Calculated properties

At the r²SCAN level, CuGaSe3Zn [No. 8] shows a lowest optical phonon frequency at Γ (imaginary shown as negative) of 59.62 cm^-1, a mean κ_lat (T = 300 K) of 8.180 W m-1 K-1 and a Tr(κL)/3 at 300 K with zero isotopic mass variance of 8.291 W m-1 K-1. According to vdW-DF-cx, AsIn4PSb2 [No. 8] has an atomic volume of 31.4 Å3/atom. At the HSEsol level, Si5C [P-6m2] (-3% uniaxial strain along [1-100]) shows a theoretical E_gap of 0.00 eV. According to HISS, CuPdSb2 [No. 164] has an atomic volume of 20.0 Å3/atom. According to MACE-MPA-0 (machine-learned potential), Bi2Pd [I4/mmm] (remark: without LO-TO splitting) has an ω_max(Γ) of 93 cm^-1. According to PBEsol+DMFT, HfMo2Zr [No. 225] has a theoretical E_gap of 0.00 eV. At the DFT-LDA level, 15R-SZn shows an atomic volume of 19.0 Å3/atom. In experiments on it, the volume is 19.85 Å³/atom (15-layer polytype, diffraction). According to PBEsol+DMFT, BaNi4O8 [R-3m] has a largest long-lived d-shell local moment in the paramagnetic state of 1.729 Bohr magnetons and a max. d-shell μ_inst of 1.809 Bohr magnetons. At the GFN1-xTB (tight binding) level, Ge3Si2Sn [No. 119] shows a G_VRH of 31.53 GPa, a Young's modulus (Voigt–Reuss–Hill average) of 82.71 GPa, an elastic constant C11 of 123.1 GPa, an elastic constant C12 of 40.31 GPa, an elastic constant C13 of 57.66 GPa and an elastic constant C33 of 101.0 GPa. According to optPBE-vdW, Pb3Ge3Si2 [Pmm2] (on the lattice of Sn3Ge3Si2) has a theoretical E_gap of 0.00 eV. According to GGA-PBEsol, InO2Pd [No. 194] has an average DOS within approximately ±0.2 eV of the Fermi level of 0.190 states/eV per atom, a G_VRH of 44.43 GPa, a Young's modulus (Voigt–Reuss–Hill average) of 120.8 GPa, an elastic constant C11 of 178.6 GPa, an elastic constant C12 of 88.55 GPa and an elastic constant C13 of 111.1 GPa. At the HSE level, As2BiIn4N [No. 82] shows a lowest optical phonon frequency at Γ (imaginary shown as negative) of 46.00 cm^-1.